We ran GGA-PBEsol on orthorhombic CuInSnO4 (Pmc2_1) (at 5 GPa) and found that its mean density of states in a window of roughly ±0.4 eV centred on EF is 0.187 states/eV per atom.
We ran revPBE+D3 on Mg6CdZnSe8 (Cmmm) and found that its average electron effective mass is 0.24 m_0.
When trigonal VTaNbC3 (P-3m1) (P-3m1 order with 33% unlike pairs) is calculated with rSCAN (remark: doubtful: it includes the strain energy of another functional's geometry), the E − E(P3m1 ordering) is -1.194 meV atom⁻¹.
When VNbO4 (P-421m) (spins alternating (100) planes) is calculated with GGA-PBE (remark: doubtful), the mean density of states in a window of roughly ±0.4 eV centred on EF is 0.523 states/eV per atom.
We ran GGA-PBEsol on Cd8S2Se3Te3 (Pm) (remark: doubtful: the gap is so narrow that the bands may be inverted) and found that its harmonic average of the effective mass of holes over crystal directions is 0.177 m_0.
We ran GGA-PBEsol on high-temperature V3O5 and found that its average volume per atom is 10.0 Å^3/atom. As measured, it has a volume of 10.17 Å³/atom (diffraction).
We ran PBE+D3(BJ) on Al2AsP (P-4m2) (-1.5% uniaxial strain along [110], other dimensions held) (remark: doubtful: it includes the strain energy of another functional's geometry) and found that its strain-induced change in total energy is -3.174 meV atom⁻¹.
When orthorhombic TaVCN (Pmm2) (+1.5% uniaxial strain along [100]) is calculated with GGA-PBE, the average volume per atom is 10.2 Å^3/atom.
We ran PET-OMAD-S (machine-learned potential) on orthorhombic Pt3Zn3Ga2 (Pmm2) (remark: without LO-TO splitting) and found that its highest-frequency Γ mode without LO–TO splitting is 229 1/cm.
When orthorhombic CdZnSe2 (Pmc2_1) is calculated with PBE+D3, the average volume per atom is 25.3 Å^3/atom.
When monoclinic ZrTi3Si4 (Pm) is calculated with GGA-PBE, the formation energy per atom is -0.79 eV atom⁻¹.
When a freestanding sheet of HfSe2 (+4% biaxial strain in its plane) is calculated with GGA-PBEsol, the wavenumber of the lowest-lying optical phonon at the Brillouin zone centre (negative if imaginary) is 93.59 1/cm.
When cubic Pb2SnTiO6 (Fm-3m) is calculated with PBEsol+U, the harmonic average of the effective mass of holes over crystal directions is 0.531 m_0.
We ran DFT-LDA on In6Se7 (P21/m) and found that its formation energy per atom is -0.49 eV atom⁻¹.
When Ge2SSe3 (C2) (+1% biaxial strain in the (100) plane) is calculated with GGA-PBE, the average volume per atom is 28.9 Å^3/atom.
When SnSi5C4Ge2 (P3m1) (+1.2% uniaxial strain along [1-100]) is calculated with GGA-PBE, the lattice parameter a is 3.438 Å, the c lattice constant is 17.37 Å, the density is 4.256 g cm⁻³, the mean nearest-neighbour distance is 1.992 Å, the d_min(Sn–first shell) is 2.139 Å and the longest Sn bond length in the first coordination shell is 2.142 Å.